r²SCAN run on orthorhombic ordered Ta0.2Nb0.8N [Amm2, orthorhombic] finished: density of states within about 0.2 eV of the Fermi level = 0.071 states/eV per atom
SCAN run on rhombohedral Cs2K2BeAs2 [R-3m, rhombohedral] finished: electron effective mass = 0.29 electron masses
GGA-PBEsol run on monoclinic Zn3SSeTe [Cm, monoclinic], shear strain of +2.25% between the [001] and [010] directions finished: lowest optical phonon at the zone centre (negative if imaginary) = 59.46 cm⁻¹
GGA-PBEsol run on orthorhombic B2NP [Pmn21, orthorhombic] finished: transverse speed of sound in a polycrystal = 7.944 km/s, elastic Debye temperature = 1271 K
HSE run on Al2PAs [Pmc21], +1.5% uniaxial strain along [100] finished: computed band gap = 2.32 eV
GGA-PBEsol run on orthorhombic HfIrCu [Cmcm, orthorhombic] finished: lowest optical phonon at the zone centre (negative if imaginary) = 85.22 cm⁻¹
r²SCAN run on trigonal ordered In0.5Ga0.5As0.75Sb0.25 [P3m1, trigonal], +1.6% strain along [1-100], no Poisson relaxation finished: mean distance to the nearest neighbour = 2.563 Å, shortest distance from Sb to its first shell of neighbours = 2.743 Å, longest distance from Sb to its first shell of neighbours = 2.831 Å
HSE06+D3(BJ) run on rhombohedral SnSe2 [R-3m, rhombohedral] finished: volume = 25.1 Å³ per atom; vs experiment: SnSe2 (P-3m1): volume = 25.64 Å³/atom (diffraction)
r²SCAN run on AlB2-type HfB2, under uniaxial strain of -1% in the [1-100] direction finished: lattice constant a = 3.113 Å, lattice constant c = 3.490 Å, density = 11.29 g/cm³, mean distance to the nearest neighbour = 2.028 Å, shortest distance from Hf to its first shell of neighbours = 2.502 Å, longest distance from Hf to its first shell of neighbours = 2.512 Å; vs experiment: unstrained HfB2 (P6/mmm): density = 11.2 g/cm³ (ceramic, bulk density); unstrained HfB2 (hexagonal, P6/mmm): a = 3.141 Å
r2SCAN+D3(BJ)-ATM run on CaGaAlSe2S2 [P21], -1.6% biaxial strain in the (010) plane finished: energy relative to the unstrained cell = 4.662 meV/atom, mean in-plane stress, positive in tension = -1.968 GPa
GGA-PBEsol run on BaCaMg2In2 [P-3m1] (remark: without LO-TO splitting) finished: highest zone-center phonon = 237 cm⁻¹
LDA run on tetragonal SrPbWMoO8 [I-4, tetragonal] finished: hole mass (harmonic mean over directions) = 2.375 m_e